Calculated properties

GaAl2N3 [P-3m1] (+3.6% shear strain between [0001] and [1-100]) was studied in DD-r2SCANH, where its calculated electronic band gap equals 4.6 eV. In the lab, GaAl2N3 (alloy, P63mc) shows a band gap of 4.87 eV (film, optical transmittance and reflectance).

Ge5SSeTe3 [Cm, no. 8] was studied in LDA (remark: without LO-TO splitting), where its highest Γ-point phonon frequency equals 239 cm-1.

MgAuPtAl [F-43m, no. 216] was studied in PBEsol, where its calculated electronic band gap equals 0.0 eV.

CdInGaSe2Te2 [C2, no. 5] was studied in r²SCAN, where its smallest first-neighbour distance of indium equals 2.625 Å and its largest In–ligand distance in the first coordination shell equals 2.800 Å.

Ag4CuSi [P4/mmm] was studied in PBEsol (remark: without LO-TO splitting), where its highest Γ-point phonon frequency equals 268 cm-1.

Within HSE06, LaPdGe2Si [I4mm, no. 107] (+1% isotropic strain within the (100) plane) is found to have a softest optical mode frequency at q = 0 (negative if unstable) of 92.34 cm-1.

Within SCAN+rVV10, NaLiTe [P42/mmc, no. 131] is found to have a mean atomic volume of 28 A^3/atom. Experiment gives NaLiTe (Pnma) a volume of 25.07 Å³/atom (diffraction).

LaRu2BGe2 [P4/mmm, no. 123] was studied in AM05, where its calculated electronic band gap equals 0.0 eV.

Cd4SnSiO8 [P2/m, no. 10] was studied in SevenNet-0 (machine-learned potential), where its E_form equals -1.5 eV atom⁻¹.

GaAl4N5 [Immm] was studied in LDA (remark: doubtful: it includes the strain energy of another functional's geometry), where its E_form equals -1.6 eV atom⁻¹.

Within r²SCAN, MgSn5Te6 [C2/m] is found to have a mean atomic volume of 31 A^3/atom.

Within AM05, NiAs-type ScTe is found to have a density of states within about 0.2 eV of the Fermi energy of 0.843 states/eV per atom.

hcp Lu (+2% isotropic strain within the (11-20) plane) was studied in r²SCAN, where its calculated electronic band gap equals 0.0 eV. Experimentally, unstrained Lu (P63/mmc) has a band gap of 0 eV (a metal, no gap).

HfSn2SiO8 [I-4m2, no. 119] was studied in PBEsol (remark: doubtful), where its birefringence (ne − no) equals 0.096.

Within PET-OMat-S (machine-learned potential), YScIn2N4 [R3m, no. 160] (-1% [0001] uniaxial strain) is found to have an elastic strain energy of 1.159 meV per atom and a σ_uniaxial (tensile > 0) of -2.787 GPa.

Within PBEsol, Ti4C5 [I4/m] is found to have a mean atomic volume of 11 A^3/atom.

Within HSE06, Nb2VRh [P4/mmm, no. 123] (+3% isotropic strain within the (001) plane) is found to have a density of states within about 0.2 eV of the Fermi energy of 0.600 states/eV per atom, a Fermi velocity averaged over the Fermi surface of 3.855 10⁵ m/s, an elastic strain energy of 32.44 meV per atom and a ⟨σ∥⟩ (tension positive) of 10.70 GPa.

CoAl5 [I4/mcm, no. 140] was studied in r²SCAN, where its room-temperature resistivity equals 40 μΩ·cm.

Within vdW-DF-cx, W2IrPt [Pmmm, no. 47] is found to have a mean atomic volume of 15 A^3/atom.

Within PET-OMAD-S (machine-learned potential), AgCuAl2O4 [P-6m2, no. 187] (+1% isotropic strain within the (0001) plane) is found to have an elastic strain energy of 2.234 meV per atom and a ⟨σ∥⟩ (tension positive) of 3.355 GPa.

Within r²SCAN, L12 CrNi3 [Pm-3m, no. 221] is found to have a crystallographic density Dx of 8.620 g/cc, a mean nearest-neighbor separation of 2.495 Å, a lattice constant a of 3.529 Å and an average distance from the Ni site to its 12 nearest neighbors of 2.495 Å.

Fr4ZnAs2 [R-3m, no. 166] was studied in optB86b-vdW, where its mean atomic volume equals 46 A^3/atom.

InGaAl3P5 [Imm2, no. 44] was studied in r2SCAN+D3(BJ)-ATM (remark: doubtful), where its electron effective mass equals 0.34 m_e.

SrZnO2 [Pnma, no. 62] was studied in DD-RSH-CAM, where its calculated electronic band gap equals 5.4 eV. When SrZnO2 (Pnma) is measured, the band gap is 3.95 eV (nanostructure, optical absorption edge).